First-principles data

Q: What does PBEsol+SOC give for lithium barium antimonide (LiBaSb) in P4/nmm, #129?
A: The calculated band gap is 0.00 eV.

Q: What does optB88-vdW give for zirconium hafnium carbide (ZrHf3C4) in Pmmm, #47?
A: The calculated band gap is 0.00 eV.

Task: estimate the DFT-HSE06 result for Cu3In3SiSe8 in P-4.
Answer: calculated band gap 1.47 eV

Task: estimate the HSE12 result for lanthanum copper telluride (LaCuTe) in P-6m2, #187 (lattice parameters set to LaPdTe values).
Answer: calculated band gap 0.00 eV

Q: What does HSE06+D3 give for Sr2SCl2 in R-3m?
A: The calculated band gap is 4.91 eV.

Task: estimate the DFT (LDA) result for Hf2ZnCd in P4/mmm (on the lattice of Hf2ZnIn).
Answer: calculated band gap 0.00 eV

Task: estimate the DFT-HSE06 result for SnHf2SiO8 in Immm, #71.
Answer: calculated band gap 3.84 eV

Q: What does TASK give for 21R-SiC in R3m?
A: The calculated band gap is 2.52 eV.
Experiment gives it a band gap of 2.86 eV (21R, exciton energy gap, at 4.2 or 6 K).

Q: What does HSE03 give for Ba3P2O2Se6 in P-3m1 (on the lattice of Ba3P2O2S6)?
A: The calculated band gap is 1.42 eV.

Task: estimate the HSE12 result for the V-Ru-Zn compound V2Ru3Zn in P4/mmm, #123 (-1.6% strain applied along the [001] axis).
Answer: calculated band gap 0.00 eV

Q: What does optB88-vdW give for GeNb2GaSb2 in P-4m2, #115?
A: The calculated band gap is 0.00 eV.

Task: estimate the DFT-HSE06 result for ruthenium copper bismuth oxide (RuCuBi2O6) in R3, #146 (under 6 GPa) (remark: not the ground state; doubtful).
Answer: calculated band gap 0.75 eV

Task: estimate the DD-r2SCANH result for IO2F in Cc, #9 (+1% (010) biaxial strain).
Answer: calculated band gap 4.52 eV

Q: What does HSEsol+SOC give for PtPdGeSi in Pmn21, #31 (lattice parameters set to PtNiGeSi values)?
A: The calculated band gap is 0.00 eV.

Task: estimate the BEEF-vdW result for Ba2Ga4TeSe7 in Pm.
Answer: calculated band gap 1.52 eV

Q: What does DFT-r2SCAN give for francium rubidium hydride (Fr2RbH3) in I4/mmm, #139 (-3% (100) biaxial strain)?
A: The calculated band gap is 2.49 eV.

Q: What does DFT-HSE06 give for Zr8CN in Fm-3m?
A: The calculated band gap is 0.00 eV.

Task: estimate the GW (G0W0@r2SCAN) result for cesium silver oxide (CsAgO2) in C2/c, #15.
Answer: calculated band gap 3.44 eV

Q: What does DFT-HSE06 give for ScSbCo2O6 in R3, #146 (remark: not the ground state)?
A: The calculated band gap is 3.75 eV.

Q: What does DFT-HSE06 give for the La-Sc-Pt-Zn compound LaScPt2Zn in I-4m2, #119 (-1.5% (001) biaxial strain)?
A: The calculated band gap is 0.00 eV.

Q: What does HISS give for yttrium scandium aluminum nitride (YSc3Al2N6) in P2/m, #10?
A: The calculated band gap is 2.00 eV.

Q: What does DFT-r2SCAN give for the Rh-Pt-Sn compound RhPt2Sn2 in P-3m1, #164 (lattice parameters set to RhPt2Ga2 values)?
A: The calculated band gap is 0.00 eV.

Q: What does MS0 give for the Pt-Ni-Ru compound Pt2NiRu5 in I4/mmm, #139?
A: The calculated band gap is 0.00 eV.

Q: What does M08-HX give for 2H-MoTe2 in P63/mmc?
A: The calculated band gap is 2.98 eV.
Experiment gives it a band gap of 1.0 eV (2H).

Q: What does HISS give for MoSiGe in P3212, #153?
A: The calculated band gap is 0.63 eV.

Q: What does DFT-HSE06 give for Al2In2BiAsSb2 in Fmm2, #42?
A: The calculated band gap is 0.71 eV.

Q: What does WC give for In4S2Te3Se in P1, #1 ((010) biaxial strain, ε∥ = +2%, ε⊥ = 0)?
A: The calculated band gap is 0.90 eV.

Task: estimate the r2SCAN+D3(BJ) result for hafnium zirconium titanium sulfide (HfZrTiS6) in P3m1, #156.
Answer: calculated band gap 0.64 eV

Task: estimate the DFT-r2SCAN result for the La-Ti-Co-Pd compound LaTi2CoPd in I4mm, #107.
Answer: calculated band gap 0.00 eV

Task: estimate the DFT (LDA) result for Mo6CuAl in Pm-3.
Answer: calculated band gap 0.00 eV

Task: estimate the DFT-r2SCAN result for NiSiGe in F-43m, #216 (lattice parameters set to NiAlGe values).
Answer: calculated band gap 0.00 eV

Task: estimate the DFT-HSE06 result for lanthanum rhodium phosphide (LaRhP) in I41md, #109.
Answer: calculated band gap 0.00 eV
When LaRhP (I41md) is measured, the band gap is 0 eV (a metal, no gap).